Compound  Symmetry  Method  Result  experiment
CsKSb$_{2}$O$_{4}$  C2, No. 5  DFT-r2SCAN  calculated least direct gap 2.77 eV; calculated band gap with spin-orbit coupling 2.70 eV  -
NaSb3F10  P63  DFT-HSE06  calculated band gap 6.34 eV  band gap = 5.0 eV
Ag$_{2}$MgSnS$_{4}$  I$\bar{4}$, No. 82  DFT-r2SCAN  elastic constant (C11) 68.6 GPa; elastic constant (C12) 51.3 GPa; elastic constant (C13) 50.7 GPa; elastic constant (C33) 67.0 GPa; elastic constant (C44) 20.1 GPa; elastic constant (C66) 23.5 GPa  -
Cs$_{2}$NaAmBr$_{6}$  Fm$\bar{3}$m, No. 225  r2SCAN+rVV10  formation energy -1.96 eV/atom  -